DFT results

Q: What does GGA-PBEsol give for V2WTa (Fm-3m, cubic) (remark: without LO-TO splitting)?
A: The highest optical phonon frequency at Γ is 263 cm-1.

Q: What does r²SCAN give for C15 HfZn2 (Fd-3m)?
A: The density of states N(E) averaged over approximately EF ± 0.2 eV is 1.050 states/eV per atom.

Q: What does PET-OMat-S+D3(BJ) (machine-learned potential) give for YSc2In3N6 (Cm, monoclinic)?
A: The enthalpy of formation is -0.9 eV per atom.

Q: What does GGA-PBE give for LaSc5Al2O12 (Cm, monoclinic) (remark: doubtful: it includes the strain energy of another functional's geometry)?
A: The enthalpy of formation is -3.3 eV per atom.

Q: What does PBE+D3(BJ) give for AlB3N4 (P-6m2, hexagonal)?
A: The mean atomic volume is 11 A^3/atom.

Q: What does rSCAN give for GaAlP2 (P-4m2, tetragonal)?
A: The mean atomic volume is 21 A^3/atom.

Task: estimate the PBE+D3(BJ) result for ZrMoS4 (Cm, monoclinic).
Answer: density of states N(E) averaged over approximately EF ± 0.2 eV 0.563 states/eV per atom

Q: What does GGA-PBE give for Fe2PtNi9 (P4/mmm, tetragonal)?
A: The length of lattice vector a is 3.586 Å, the lattice parameter c is 10.71 Å, the ρ is 10.06 g/cc and the average nearest-neighbour interatomic distance is 2.495 Å.

Q: What does GGA-PBEsol give for CoAu2AgSn4 (P2/m, monoclinic) ([010] axis strained uniaxially by -1%)?
A: The calculated bandgap energy is 0.0 eV.

Task: estimate the PET-OMat-S (machine-learned potential) result for RhCuAl4 (P4/mmm).
Answer: C44 43.22 GPa, Hill-averaged Poisson ratio 0.318, speed of sound (longitudinal, polycrystalline) 6.085 km s⁻¹, polycrystalline shear wave velocity 3.143 km s⁻¹ and Debye temperature from elastic constants 409.6 K

Task: estimate the GGA-PBEsol result for Fe2Ru3Ni3 (Pmmm, orthorhombic) ([010] axis strained uniaxially by +1.2%).
Answer: density of states N(E) averaged over approximately EF ± 0.2 eV 1.103 states/eV per atom, electron spin polarization in an energy window around EF 2.37 %, largest atomic spin magnetic moment 2.362 μ_B, total energy per atom referenced to zero strain 1.267 meV/atom and uniaxial stress (tension positive) 2.772 GPa

Task: estimate the PET-OMat-S (machine-learned potential) result for Mn2Cd2N (Cmmm, orthorhombic) (remark: doubtful).
Answer: mean atomic volume 15 A^3/atom

Task: estimate the PBE+U result for Mn3Fe4AgO12 (C2/m).
Answer: length of lattice vector a 10.63 Å, cell length b 7.505 Å, lattice parameter c 7.491 Å and conventional-cell β 134.6 deg

Q: What does PET-OMAD-S (machine-learned potential) give for PbCd2SSe2 (P-3m1, trigonal)?
A: The mean atomic volume is 23 A^3/atom.

Q: What does EAM (force field) give for tetrataenite (NiFe) (at 6 GPa)?
A: The mean atomic volume is 11 A^3/atom.
In the lab, NiFe (P4/mmm) at ambient pressure shows a volume of 11.49 Å³/atom (diffraction).

Q: What does LDA give for Ba2ZrGeO6 (Amm2, orthorhombic) (lattice parameters set to Pb2ZrGeO6 values)?
A: The direction-averaged hole mass mh (harmonic mean) is 1.732 m_e.

Task: estimate the PET-MAD-S 1.6+D3(BJ) (machine-learned potential) result for Hf4SSe6Te (Pm).
Answer: lowest optical phonon frequency at Γ (imaginary shown as negative) 19.06 cm-1

Q: What does PET-MAD-S 1.6 (machine-learned potential) give for B3PAs2 (Imm2) (remark: without LO-TO splitting)?
A: The highest optical phonon frequency at Γ is 756 cm-1.

Task: estimate the GLLB-SC result for wurtzite InP (P63mc).
Answer: me* 0.09 m_e
In the lab, InP (P63mc) shows an electron mass of 0.093 m_e (nanostructure, in the basal plane, magneto-photoluminescence up to 29 T).

Task: estimate the PBE0@PBE result for GeSi3O8 (C2, monoclinic) (biaxially strained by -2.25% in the (001) plane).
Answer: calculated bandgap energy 7.6 eV

Q: What does SCAN give for α-cristobalite silica (P4_12_12, tetragonal)?
A: The mean atomic volume is 14 A^3/atom.
When it is measured, the volume is 14.40 Å³/atom (338 K, diffraction).

Task: estimate the MACE-MPA-0 (machine-learned potential) result for In3Al4P4As3 (R3m).
Answer: enthalpy of formation -0.4 eV per atom

Q: What does GGA-PBE give for HfZrS2Se2 (Cm, monoclinic)?
A: The direction-averaged hole mass mh (harmonic mean) is 0.293 m_e.

Q: What does GLLB-SC give for defect chalcopyrite mercury gallium selenide (biaxially strained by -1% in the (110) plane)?
A: The direction-averaged hole mass mh (harmonic mean) is 0.298 m_e.